DFT results

Crystal	Functional	Unit-cell parameter a [angstrom]	b-axis lattice constant [angstrom]	c-axis length [angstrom]	experimental value
stephanite (Ag$_5$SbS$_4$)	LAK	7.946	12.773	9.279	a = 7.873, b = 12.467, c = 8.583 Å (diffraction, on the paper's own axes)